Calculated properties

mBEEF run on Ca2MgO3 in P-3m1 finished: formation energy = -3.03 eV/atom
SG4 run on ZrSn2S3Te3 in P3m1 (remark: doubtful: it includes the strain energy of another functional's geometry) finished: formation energy = -0.54 eV/atom
MACE-MPA-0 (machine-learned potential) run on Co3Ru2Si10 in R-3m finished: bulk modulus = 173 GPa
r²SCAN run on Pt8Zr in I4/mmm finished: density = 19.34 g/cm³, mean distance to the nearest neighbour = 2.797 Å, lattice constant a = 8.449 Å, lattice constant c = 3.974 Å, mean distance from the Zr site to its 12 nearest neighbours = 2.801 Å [expt.: a = 8.411, c = 3.96 Å (polycrystal, X-ray diffraction at room temperature)]
PBEsol run on InCuHf in P-62m finished: density of states within about 0.2 eV of the Fermi level = 0.357 states/eV per atom
HSE06 run on RhK2CsO2 in I4/mmm, +3% biaxial strain in (001), no Poisson relaxation finished: largest spin moment on one atom = 1.471 μB, energy relative to the unstrained cell = 6.933 meV/atom, mean in-plane stress, positive in tension = 1.595 GPa
PET-OMAD-S (machine-learned potential) run on hafnium dodecaboride in Fm-3m finished: formation energy = -0.19 eV/atom
HSE06 run on Lu8O8H7F in R3m, at 5 GPa finished: change in volume = -3.602 %
PBEsol run on Al5InSb6 in Pm (remark: doubtful: the result may have an error that comes from the set-up or the analysis) finished: electron effective mass = 0.15 m_e
PBEsol run on Ag6La2Ca in P6/mmm finished: density of states within about 0.2 eV of the Fermi level = 0.801 states/eV per atom, shear modulus (Hill average) = 16.56 GPa, Young's modulus (Hill average) = 45.20 GPa, elastic constant C11 = 109.5 GPa, elastic constant C12 = 79.43 GPa, elastic constant C13 = 43.90 GPa
SevenNet-l3i5 (machine-learned potential) run on ReTa8 in I4/mmm (remark: without LO-TO splitting) finished: highest zone-center phonon = 156 cm-1
r²SCAN run on SrHg4As2 in R-3m, -2.4% [11-20] uniaxial strain finished: volume = 25.5 Å³/atom